According to DFT-r2SCAN, Sc2H2O (space group P-3m1) has a resistivity ρ at 300 K of 12.8 micro-ohm cm.

At the DFT-r2SCAN level, MgBeSi (space group P4/nmm) shows a calculated density of 2.28 g cm⁻³, a ΔE vs. competing phases of 108 meV atom⁻¹, a crystal binding energy relative to isolated atoms of 3.39 eV/atom and a DOS(EF) of 0.18 per eV per atom.

Measurements on NbO2 (low-temperature tetragonal, I41/a) find an electronic permittivity of 7.4 (along c, 298 K, IR reflectance oscillator fit). According to DFT-r2SCAN, NbO2 (space group P2_1/c) has an ion-clamped dielectric constant of 11.05.

According to isotropic Eliashberg theory in r2SCAN, La2Pt (space group Pnma) has a Tc (isotropic Migdal–Eliashberg) of 3.5 K.

At the DFT-HSE06 level, LiBa(CO3)F (space group P-6) shows a calculated band gap Eg of 6.26 eV.

At the r2SCAN, averaged at 300 K level, Li4Ge5O12 (space group C2/c) shows a direction-averaged hole mass of 2.87 mₑ.

According to r2SCAN, of the electrons alone, at long wavelengths, PtGeSe (space group Pca2_1) has a refraction index of 4.379 and a Δn of 0.038.

As measured, Tl2TeO3 (Pban) has a volume of 20.07 Å³/atom (diffraction). At the DFT-HSE06 level, Tl2TeO3 (space group P3) shows an atomic volume of 24.9 Å³/atom.

At the DFT-r2SCAN level, CuZnSe2 (space group I-42d) shows a net magnetic moment μ of 0.00 μB per atom.

At the DFT-r2SCAN level, RbHTeO3 (space group Pc) shows a calculated min. direct gap of 3.45 eV.

According to r2SCAN+rVV10, K2NbP2 (space group Ibam) (remark: the magnetic order is undecided) has a net magnetic moment μ of 0.00 μB per atom.

According to PBEsol, from the optical spectrum, Pt3Ga5As (space group I-4m2) (wavelength: 633, thickness: 10) has a plasma frequency of the Drude term of 5.74 eV.

According to r2SCAN+D4, GaAsH2Cl2 (space group Imm2) has an atomic volume of 21.1 Å³/atom.

According to DFT-r2SCAN, CaPb2Sn (space group P4/mmm) has a calculated density of 8.28 g cm⁻³, a ΔE vs. competing phases of 24 meV atom⁻¹, a crystal binding energy relative to isolated atoms of 3.13 eV/atom and a DOS(EF) of 0.22 per eV per atom.

According to DFT-r2SCAN, NaPt3B (space group P6/mmm) has a solar absorptivity of a planar surface of 35 %, a plasmonic quality factor −ε1/ε2 at 633 nm of 0.53, a reflectance at 633 nm of 63 %, a visible light transmission (VLT) at 10 nm film thickness of 26 % and a 633 nm reflectivity contrast between light polarizations of 18 points.

At the r2SCAN, for the best-conducting or the mean polarisation level, Sr2Ca2Hg (space group I4/mmm) shows an energy ħω_pl of the lowest plasma resonance (highest-conductivity or mean polarisation) of 3.99 eV.

At the DFT-HSE06 level, LiBiSe2 (space group R-3m) shows an E_form of -0.77 eV/atom.

When NbPO5 (P4/n) is measured, the volume is 11.97 Å³/atom (diffraction). According to DFT-r2SCAN, NbPO5 (space group P-1) (no spin) has an atomic volume of 14.5 Å³/atom.

At the r2SCAN+rVV10 level, CaHTeI (space group Pmn2_1) shows an atomic volume of 31.9 Å³/atom.

According to r2SCAN+U, Sm2CoAlO6 (space group P2_1/c) (remark: 4f moments left out) has a net magnetic moment μ of 0.00 μB per atom.

At the linear response in r2SCAN level, TiTcSb (space group I4/mmm) shows a dimensionless e-ph coupling constant of 0.58.

According to DFT-r2SCAN, ZnInGeN3 (space group P2_1) has an ion-clamped dielectric constant of 6.35, a min. optical phonon freq. (Γ point) of 81 cm-1 and a maximum phonon frequency ω_max at Γ (with NAC) of 766 cm-1.

At the a calculation of effective masses (r2SCAN on HSE06's structure, without spin-orbit coupling) level, GeSbAsO6 (space group P312) shows a minimum eigenvalue of the hole effective-mass tensor of 0.39 mₑ, a maximum eigenvalue of the hole effective-mass tensor of 0.64 mₑ, a splitting between the top two valence bands at the VBM of 2.37 eV, a closest approach in energy of the next band to the lowest conduction band in the vicinity of the CBM of 0.74 eV and a minimum splitting between the top two valence bands near the VBM of 2.19 eV.

According to DFT-r2SCAN, Y2MgRu2 (space group Immm) has an E_form of -0.26 eV/atom.

According to DFT-r2SCAN, KCuS (space group Pnma) has an electronic contribution to the dielectric constant from r2SCAN of 3.37.

Measurements on Li2GeO3 (Cmc21) find a static permittivity of 9.5. At the DFT-r2SCAN level, Li2GeO3 (space group P6_1) shows an εs of 6.7.

At the DFT-PBEsol level, CaPt2Si2 (space group I4/mmm) shows an atomic volume of 17.1 Å³/atom.

According to DFT-r2SCAN, BiSbO3 (space group P41) has an atomic volume of 16.1 Å³/atom.

According to DFT-PBEsol, La2CF (space group P-3m1) has an atomic volume of 21.4 Å³/atom.

At the r2SCAN+rVV10 level, LiW3Se9 (space group P1) shows an E_form of -0.50 eV/atom.

At the r2SCAN+rVV10 level, SrAlSiH (space group P3m1) shows a calculated Kane energy EP of the lowest direct interband transition of 1.43 eV and a calculated absorption onset relative to the band gap of 0.63 eV.

At the DFT-r2SCAN level, LiPbSb2 (space group P-3m1) shows an atomic volume of 26.5 Å³/atom.